Ta₃CuPd (space group Fmm2) was studied in PET-MAD-S 1.6 (machine-learned potential), where its average volume per atom equals 16.1 Å^3/atom.

Within r2SCAN+D3(BJ)-ATM+SOC, a (101)-oriented Nb₂Pt surface (space group I4/mcm) (6.0 Å thin film) (remark: doubtful: it includes the strain energy of another functional's geometry) is found to have a surface energy σ of 2.72 J m⁻².

The (111) surface of CmPd3 (space group Pm-3m) (9.4 Å film) was studied in HSE06 hybrid DFT (remark: not the ground state), where its density of states within about 0.2 eV of the Fermi energy equals 0.198 states/eV per atom, its electron spin polarization in an energy window around EF equals 15.47 % and its largest local magnetic moment (spin contribution) equals 6.831 μ_B.

Ni_Mn in MnFeSi₂ (space group Fm-3m) (on 1 of 8 sublattice sites) was studied in r2SCAN meta-GGA, where its density of states within about 0.4 eV of the Fermi energy equals 0.582 states/eV per atom.

orthorhombic KMnF₃ (space group Pnma) was studied in DFT (PBEsol) (remark: not the ground state), where its largest local magnetic moment (spin contribution) equals 4.349 μ_B. Experiment gives it an ordered moment of 4.8 μB (for Mn, give or take 0.2, at 10 K, by neutron diffraction, on a powder).

a (110)-oriented MgCd₂Te₃ surface (space group Cmc2₁) (9.0 Å thin film) was studied in DFT (PBEsol), where its surface energy σ equals 0.27 J m⁻².

A (110)-oriented slab of MgMnAu₂ (around 9 angstroms thick, outermost magnesium swapped out for cadmium) was studied in HSE03, where its density of states within about 0.2 eV of the Fermi energy equals 0.351 states/eV per atom and its largest local magnetic moment (spin contribution) equals 4.566 μ_B.

CmAs (space group Fm-3m) was studied in DFT-LDA, where its density of states within about 0.2 eV of the Fermi energy equals 0.238 states/eV per atom, its mean carrier speed at the Fermi energy equals 4.805 10⁵ m/s, its electron spin polarization in an energy window around EF equals -0.97 % and its largest local magnetic moment (spin contribution) equals 6.609 μ_B.

a (10-10)-oriented BaTiV₂O₈ surface (space group P-3m1) (9.5 Å thin film) was studied in HSE06 hybrid DFT, where its surface energy σ equals 1.08 J m⁻².

Within HSE06 hybrid DFT, Zr₂C (space group P-3m1) is found to have a calculated E_gap of 0.00 eV.

Within r2SCAN meta-GGA, Rh_Ga (q = 0) (5-fold site) in Ca₂Rh₄InGa₃ (space group P-4m2) (30 atoms per supercell) is found to have a density of states within about 0.4 eV of the Fermi energy of 0.494 states/eV per atom.

Within r2SCAN meta-GGA, SrAu₂AgZn₂ (space group P-3m1) is found to have a cell parameter a of 4.471 Å, a cell length c of 7.172 Å, a theoretical density of 9.631 g/cm3, a mean nearest-neighbour distance of 2.760 Å and a minimum interatomic distance of 2.596 Å.

a (001)-oriented Ti₂VSi₆ surface (space group C222) (12.9 Å thin film) was studied in SevenNet-0 (machine-learned potential), where its surface energy σ equals 1.40 J m⁻².

The (100) surface of Nb2Al3 (space group C2/m) (6.9 Å film) was studied in r2SCAN meta-GGA, where its mean nearest-neighbour distance equals 2.702 Å, its film thickness (nucleus to nucleus) equals 5.944 Å and its minimum interatomic distance equals 2.671 Å.

An atomically thin sheet of P₂S₃ (space group Pmn2₁) (1 monolayer) was studied in OFR2, where its calculated E_gap equals 2.68 eV.

a (001)-oriented Fe₅Co₆Si surface (space group Immm) (17.7 Å thin film) was studied in r2SCAN meta-GGA, where its magnetic moment per atom equals 2.07 Bohr magnetons per atom.